PBEsol run on trigonal TaNb2VN4 [P3m1] (remark: without LO-TO splitting) finished: highest zone-center phonon frequency = 635 cm-1
PET-MAD-S 1.6 (machine-learned potential) run on trigonal GeSi2C2Sn [P3m1] (remark: without LO-TO splitting) finished: highest zone-center phonon frequency = 782 cm-1
PBEsol run on orthorhombic MoSiC2 [Pmn2_1] (remark: without LO-TO splitting) finished: highest zone-center phonon frequency = 758 cm-1
PBEsol run on trigonal PbGe5 [P3m1] (remark: without LO-TO splitting) finished: highest zone-center phonon frequency = 259 cm-1
HISS run on tetragonal HfVAl2 [I4/mmm] (remark: without LO-TO splitting) finished: highest zone-center phonon frequency = 331 cm-1
r2SCAN run on monoclinic In3GaAlP5 [Cm], under 6 GPa pressure (remark: without LO-TO splitting) finished: highest zone-center phonon frequency = 465 cm-1
LDA run on tetragonal MgZnCdHgSe4 [I-4] (remark: without LO-TO splitting) finished: highest zone-center phonon frequency = 290 cm-1
HSE12s run on rhombohedral BaCu3Si [R3m] (remark: without LO-TO splitting) finished: highest zone-center phonon frequency = 303 cm-1
MACE-MPA-0 (machine-learned potential) run on rhombohedral Ga3Al2P4N [R3m] (remark: without LO-TO splitting) finished: highest zone-center phonon frequency = 546 cm-1
SevenNet-l3i5 (machine-learned potential) run on rhombohedral Ba2CuZn [R3m], under 4.5 GPa pressure (remark: doubtful: it relaxed to a cell whose proportions differ from the given one's by over 8%; without LO-TO splitting) finished: highest zone-center phonon frequency = 202 cm-1
r2SCAN run on HgGa4As4S [R3m] (remark: without LO-TO splitting) finished: highest zone-center phonon frequency = 356 cm-1
PBEsol run on monoclinic Ga3AlN2P2 [Cm], +0.75% [010] uniaxial strain (remark: without LO-TO splitting) finished: highest zone-center phonon frequency = 561 cm-1
SevenNet-0 (machine-learned potential) run on cubic Cs2NaAlF6 [Fm-3m] (remark: without LO-TO splitting) finished: highest zone-center phonon frequency = 505 cm-1
AM05 run on cubic LiAu2Si [Fm-3m] (remark: without LO-TO splitting) finished: highest zone-center phonon frequency = 373 cm-1
PBEsol run on orthorhombic MgZnO2 [Cmmm] (remark: without LO-TO splitting) finished: highest zone-center phonon frequency = 590 cm-1
PET-OMat-S (machine-learned potential) run on tetragonal NbZn2Ga [P4/mmm], -2.25% [100] uniaxial strain (remark: without LO-TO splitting) finished: highest zone-center phonon frequency = 246 cm-1
PBEsol run on cubic YCo4Ga [F-43m], -2% [001] uniaxial strain (remark: without LO-TO splitting) finished: highest zone-center phonon frequency = 324 cm-1
PET-OMAD-S (machine-learned potential) run on rhombohedral Pd2CuSn4 [R-3m], under +5.4% shear between [0001] and [1-100] (remark: without LO-TO splitting) finished: highest zone-center phonon frequency = 223 cm-1
r2SCAN run on tetragonal indium antimonide (InSb) [I4/m] (remark: without LO-TO splitting) finished: highest zone-center phonon frequency = 105 cm-1; vs expt.: InSb (F-43m): highest zone-centre phonon = 184.8 cm⁻¹
rVV10 run on trigonal Ti3S2Se4 [P-3m1] (remark: without LO-TO splitting) finished: highest zone-center phonon frequency = 343 cm-1
r2SCAN run on rhombohedral Ca4As2HBr [R-3m] (remark: without LO-TO splitting) finished: highest zone-center phonon frequency = 693 cm-1
SevenNet-0+D3(BJ) (machine-learned potential) run on monoclinic In2AlGaSbAs3 [Cm] (remark: without LO-TO splitting) finished: highest zone-center phonon frequency = 302 cm-1
PBEsol run on tetragonal In2Al3Sb5 [I-4m2] (remark: without LO-TO splitting) finished: highest zone-center phonon frequency = 319 cm-1
SOGGA run on tetragonal YSc2InN4 [P4/mmm], biaxially strained by +1% in the (001) plane (remark: without LO-TO splitting) finished: highest zone-center phonon frequency = 530 cm-1
PET-MAD-S 1.6 (machine-learned potential) run on PbMg3SeTe3 [P3m1] (remark: without LO-TO splitting) finished: highest zone-center phonon frequency = 288 cm-1
PBEsol run on tetragonal tantalum digermanide (TaGe2) [I4/mmm] (remark: without LO-TO splitting) finished: highest zone-center phonon frequency = 226 cm-1
HSE06 run on hexagonal Sc2S [P6_3mc] (remark: without LO-TO splitting) finished: highest zone-center phonon frequency = 340 cm-1
PBEsol run on monoclinic Al2SSe2 [Cc], biaxially strained by +2% in the (010) plane, cell otherwise fixed (remark: without LO-TO splitting) finished: highest zone-center phonon frequency = 476 cm-1
HSE06+D3(BJ) run on orthorhombic InGaO3 [Cmc2_1], -1.5% [100] uniaxial strain (remark: without LO-TO splitting) finished: highest zone-center phonon frequency = 750 cm-1
r2SCAN+D3(BJ) run on monoclinic As4O2S2TeSe [Cm] (remark: without LO-TO splitting) finished: highest zone-center phonon frequency = 657 cm-1
PET-OMAD-S (machine-learned potential) run on tetragonal TaRhNi2 [P4/mmm] (remark: without LO-TO splitting) finished: highest zone-center phonon frequency = 241 cm-1
vdW-DF2 run on trigonal LaSn2 [P-3m1], cell parameters taken from SrSn2 (remark: without LO-TO splitting) finished: highest zone-center phonon frequency = 101 cm-1